We ran DFT (PBEsol) on hexagonal ZrPbTe3 [#194] (remark: doubtful: it includes the strain energy of another functional's geometry) and found that its formation enthalpy is -0.4 eV atom⁻¹.
When Y2Sc3N5 [Immm] is calculated with PET-OMAD-S (machine-learned potential), the formation enthalpy is -2.0 eV atom⁻¹.
We ran RPBE on B2 TiCu [#221] and found that its formation enthalpy is 0.0 eV atom⁻¹. When TiCu (P4/nmm) is measured, the formation enthalpy is -22.2 kJ/mol (powder, calorimetry).
We ran PET-MAD-S 1.6 (machine-learned potential) on tetragonal GeBiSbSe4 [#119] and found that its formation enthalpy is -0.2 eV atom⁻¹.
We ran DFT (r2SCAN) on tetragonal SnHf2Sr3O9 [#123] and found that its formation enthalpy is -3.3 eV atom⁻¹.
We ran MACE-MPA-0 (machine-learned potential) on tetragonal MnAu2GeS4 [#121] and found that its formation enthalpy is -0.2 eV atom⁻¹.
We ran DFT (LDA) on cubic Al4YLa3O12 [#229] (remark: doubtful: it includes the strain energy of another functional's geometry) and found that its formation enthalpy is -3.8 eV atom⁻¹.
When RuCuAl4 [Cmmm] is calculated with SevenNet-l3i5 (machine-learned potential), the formation enthalpy is -0.4 eV atom⁻¹.